How well do first-principles methods describe Tl2CdGeTe4 (I-42m)?

Volume. Calculations give 31.64 Å³/atom with r²SCAN+rVV10, 33.49 Å³/atom with DFT (PBE), 32.82 Å³/atom with PET-MAD-S 1.6 (machine-learned potential), 30.26 Å³/atom with DFT (PBEsol), 33.6 Å³/atom with PET-OMat-S (machine-learned potential), 33.94 Å³/atom with MACE-MPA-0 (machine-learned potential), 29.61 Å³/atom with HSE06+D3, 32.91 Å³/atom with DFT (r2SCAN), 30.85 Å³/atom with HSEsol and 32.92 Å³/atom with hybrid DFT (HSE06). Measurements give 31.08 Å³/atom (175 K, diffraction).

Lattice constant a. Calculations give 8.63 Å with DFT (PBE), 8.575 Å with DFT (r2SCAN) and 8.318 Å with DFT (PBEsol). Measurements give 8.383 Å.

Lattice constant c. Calculations give 6.993 Å with DFT (PBEsol), 7.195 Å with DFT (PBE) and 7.163 Å with DFT (r2SCAN). Measurements give 7.077 Å.